Computed values

According to PET-MAD-S 1.6 (machine-learned potential), a neutral Pb interstitial in Pb2SeTe in Pmmn (32-atom cell, from the pure elements) has a formation enthalpy of 1.94 eV. At the SCAN+rVV10 level, wolframite-type FeMoO₄ shows a total magnetic moment per atom of 0.67 μB/atom. According to DFT-r2SCAN, a neutral P vacancy (VP) in CuZnP₂O₇ in C2, monoclinic (cell size N_atoms = 33) has a net spin magnetic moment per cell of 6 μB and a max. atomic spin moment ms of 1.406 μB. At the DFT-HSE06 level, Ba₂V₃O₉ in P2₁, monoclinic shows a calculated maximum gap around the Fermi energy of 2.887 eV, a calculated highest occupied to lowest unoccupied eigenvalue gap of 2.887 eV and a max. atomic spin moment ms of 0.781 μB. According to MS-B86bl, Cd₄LaLi in Pmma, orthorhombic has a density of electronic states g(E) within roughly 0.4 eV on either side of the Fermi level of 0.532 states/eV per atom. At the DFT-HSE06 level, the (100) facet of perovskite YRuO₃ (slab thickness = 5.8 Å) shows a total magnetic moment per atom of 0.20 μB/atom. At the DFT-PBEsol level, the (101̄0) facet of Ru₅Ir in P6̄2m, hexagonal (slab thickness = 8.1 Å) shows a surface energy γ of 3.88 J/m^2. At the r2SCAN+SOC level, a neutral Ga vacancy (VGa) (site 5 of 6) in Ga₆N₅As in Cm, monoclinic (cell size N_atoms = 24) (remark: doubtful: a label or description may not fit the structure that was computed) shows a density of electronic states g(E) within roughly 0.4 eV on either side of the Fermi level of 0.118 states/eV per atom. According to DFT-r2SCAN, the (110) facet of Zr₆N₅ in C2/m, monoclinic (slab thickness = 9.3 Å) has a work function φ of 3.35 eV. At the DFT-HSE06 level, the (110) facet of PtAuGa₂ in Pmc2₁, orthorhombic (slab thickness = 9.3 Å) (remark: doubtful: it includes the strain energy of another functional's geometry) shows a surface energy γ of 1.00 J/m^2. At the MACE-MPA-0 (machine-learned potential) level, Ni₄Au₂Sn₇ in C2/m, monoclinic shows a lowest zone-centre optic mode frequency (negative when imaginary) of 46.39 cm-1. According to MACE-MPA-0 (machine-learned potential), AgZn₂TlS₄ in I4̄2m, tetragonal has a GH of 19.28 GPa, a Young's modulus (Voigt–Reuss–Hill average) of 51.81 GPa, a second-order elastic constant C11 of 69.79 GPa, a second-order elastic constant C12 of 46.71 GPa, a second-order elastic constant C13 of 48.48 GPa and a second-order elastic constant C33 of 71.26 GPa. At the DFT-HSE06 level, the (010) surface of CuGeSiP3 in Cm (5.6 Å film) shows a work function φ of 5.48 eV. At the rev-vdW-DF2 level, SrGa₂S₂Se₂ in Cccm, orthorhombic shows a calculated maximum gap around the Fermi energy of 2.132 eV and a calculated highest occupied to lowest unoccupied eigenvalue gap of 2.132 eV. According to r2SCAN+rVV10, ZrIrSi in Pnma has a V/N of 15.9 Å³ per atom. According to DFT-r2SCAN, the (110) surface of Ti4WCo3 in P4/mmm (4.3 Å film) has a work function φ of 4.11 eV. At the r2SCAN+rVV10 level, Pb4Sn4S4Te3Se in Cm (remark: doubtful: it includes the strain energy of another functional's geometry) shows a formation energy per atom of -0.50 eV per atom. According to r2SCAN+SOC, the (110) facet of HfZrBi in I4mm, tetragonal (slab thickness = 13.2 Å) has a density of electronic states g(E) within roughly 0.2 eV on either side of the Fermi level of 1.002 states/eV per atom. According to DFT-HSE06, MoTe₂ in P6̄m2, hexagonal has a calculated minimum direct energy gap of 1.403 eV. Measurements on MoTe2 (P63/mmc) find a smallest direct gap of 1.06 eV (roughly, as the A exciton's energy, at an unstated temperature, by spectroscopic ellipsometry, on exfoliated multilayer flakes). According to HISS, the (100) facet of La₄Pd₂Ag₅ in P2/m, monoclinic (slab thickness = 22.1 Å) has a density of electronic states g(E) within roughly 0.2 eV on either side of the Fermi level of 0.576 states/eV per atom. According to r2SCAN+rVV10, Sn₄SeS₃C₄N₄F₄ in Pm, monoclinic has a V/N of 19.6 Å³ per atom. According to r2SCAN+D3(BJ), CsBC4N4 in C2/c has a calculated maximum gap around the Fermi energy of 6.762 eV and a calculated highest occupied to lowest unoccupied eigenvalue gap of 6.762 eV. At the r2SCAN+D3(BJ) level, a neutral vanadium antisite on the Ir site (next to 10 Ir and 2 V) in VIr₇ in Fm3̄m, cubic (cell size N_atoms = 32) shows a density of electronic states g(E) within roughly 0.4 eV on either side of the Fermi level of 0.799 states/eV per atom. At the DFT-PBEsol level, the (100) facet of In₂GeSTe₂ in I4mm, tetragonal (slab thickness = 8.4 Å) shows a work function φ of 4.41 eV.